- hexagonal Ni2SnSb (P-6m2), (0001) in-plane biaxial strain of +1.2%: DFT-r2SCAN cell parameter a 3.985 Å, lattice constant c 5.008 Å, mass density 8.626 g/cm³, mean nearest-neighbour distance 2.549 Å, min. Sn–1NN distance 2.626 Å, distance from Sn to its farthest first-shell neighbor 2.626 Å
- tetragonal Zr3Ni2Ga (P4/mmm): DFT-PBEsol ΔHf -0.44 eV atom⁻¹
- rhombohedral SrPH (R3m): GLLB-SC me* 0.44 m_0
- B20 RuGe: r2SCAN0 (remark: doubtful) theoretical band gap Eg 1.37 eV; vs experiment: band gap = 0.15 eV (B20 cubic, ceramic, electrical resistivity)
- tetragonal TiRu2Ni (P4/mmm): r2SCAN+rVV10 theoretical band gap Eg 0.00 eV
- Ti4IrAg (P4/mmm): DFT-r2SCAN lowest optical-branch frequency at the BZ center (negative for an imaginary mode) 86.14 cm⁻¹
- orthorhombic WBiO4 (Pnc2): DFT-PBEsol V/N 14.1 Å³/atom
- tetragonal YRuGe3 (I4mm): DFT-PBEsol bulk elastic modulus 113 GPa
- Ba2SrCaTe4 (I4/mmm): DFT (LDA) V/N 37.1 Å³/atom
- orthorhombic TaCoCuAl (Pmm2): HSE12 theoretical band gap Eg 0.00 eV
- monoclinic LaNbSe4 (C2/c): MACE-MPA-0 (machine-learned potential) lowest optical-branch frequency at the BZ center (negative for an imaginary mode) 16.16 cm⁻¹
- Ti4Co3Cu (Pmmm), +4.5% shear strain between [100] and [010]: WC mean density of states in a window of roughly ±0.2 eV centred on EF 1.063 states/eV per atom, spin polarization P close to the Fermi level 21.89 %
- tetragonal K2CdCl2Br2 (I4/mmm), in the unit cell of Rb2CdCl2Br2: WC theoretical band gap Eg 2.77 eV
- hexagonal LiSrSb (P-6m2): PBEsol+D3(BJ) (remark: doubtful: the gap is so narrow that the bands may be inverted) me* 0.59 m_0
- Fe2CoPd (Cmmm): DFT-PBEsol (remark: without LO-TO splitting) maximum zone-center phonon frequency (no LO-TO splitting) 310 cm⁻¹
- HfZrRuZn (I4/mmm): PET-MAD-S 1.6 (machine-learned potential) lowest optical-branch frequency at the BZ center (negative for an imaginary mode) 82.22 cm⁻¹
- hexagonal RbScTe2 (P63/mmc), (0001) in-plane biaxial strain of +0.8%: DFT-r2SCAN cell parameter a 4.362 Å, lattice constant c 16.83 Å, mass density 4.618 g/cm³, mean nearest-neighbour distance 3.143 Å, min. Sc–1NN distance 2.980 Å, distance from Sc to its farthest first-shell neighbor 2.980 Å
- monoclinic ordered LiScS0.5Te1.5 (C2): DFT-PBEsol lowest optical-branch frequency at the BZ center (negative for an imaginary mode) 43.36 cm⁻¹, one-third of the trace of the high-frequency dielectric tensor 5.965, orientationally averaged refractive index in the long-wavelength limit 2.442
- SrAuZnGa (R3m): DFT-PBEsol ΔHf -0.44 eV atom⁻¹
- tetragonal Cu2CdPbTe4 (I-42m): AM05 mean density of states in a window of roughly ±0.2 eV centred on EF 0.255 states/eV per atom
- hexagonal ScInS2 (P63/mmc), (0001) in-plane biaxial strain of -3%: r2SCAN+rVV10 V/N 21.2 Å³/atom
- V2Co2SiGe (P-4m2): B3PW91 (remark: doubtful: it includes the strain energy of another functional's geometry) alloy formation enthalpy from the F-43m parent compounds VCoGe and VCoSi 1.303 meV per atom
- orthorhombic CaScZn4 (Pmmm): vdW-DF2 theoretical band gap Eg 0.00 eV
- orthorhombic AlB2N3 (Imm2), under uniaxial strain of -1% in the [010] direction: DFT-r2SCAN lowest optical-branch frequency at the BZ center (negative for an imaginary mode) 365.6 cm⁻¹, directionally averaged lattice thermal conductivity κL at 300 K 149.2 W/m·K, average κL at 300 K (isotopically pure) 158.8 W/m·K
- monoclinic Cs3LaIn2S6 (Cm): PET-OMat-S (machine-learned potential) V/N 29.5 Å³/atom
- rhombohedral AlGaSSe2 (R3m): HSE06+D3 theoretical band gap Eg 2.61 eV
- monoclinic strontium metatantalate (C2/m), +1.2% shear deformation between [100] and [010]: r2SCAN-L theoretical band gap Eg 4.26 eV; vs experiment: unstrained SrTa2O6 (Pnma): band gap = 4.4 eV (powder, diffuse-reflection absorption spectroscopy)
- hexagonal ordered Ge0.5Si0.5C (P-6m2), under 1.5 GPa: r2SCAN+D3(BJ) lowest optical-branch frequency at the BZ center (negative for an imaginary mode) 43.25 cm⁻¹, directionally averaged lattice thermal conductivity κL at 300 K 59.85 W/m·K, κL perpendicular to c at 300 K 87.57 W/m·K, lattice contribution to the c-axis thermal conductivity at 300 K 4.413 W/m·K, average κL at 300 K (isotopically pure) 63.20 W/m·K
- Bi4S4I3Cl (Cm): rVV10 bulk elastic modulus 24 GPa
- monoclinic ordered ScCuSTe0.5Se0.5 (Cm): SevenNet-l3i5+D3(BJ) (machine-learned potential) bulk elastic modulus 62 GPa
- monoclinic CdZn2SSe2 (Cm), under uniaxial strain of +2% in the [100] direction: DFT-r2SCAN lowest optical-branch frequency at the BZ center (negative for an imaginary mode) 54.57 cm⁻¹, one-third of the trace of the high-frequency dielectric tensor 6.182, orientationally averaged refractive index in the long-wavelength limit 2.486
- cubic ZrIrCuIn (F-43m): DFT-HSE06 elastic stiffness coefficient c44 73.77 GPa, Poisson's ratio (Voigt–Reuss–Hill average) 0.368, longitudinal wave speed cL in a polycrystal 4.480 km s⁻¹, polycrystalline shear wave velocity 2.045 km s⁻¹, elastic Debye temperature θD 267.2 K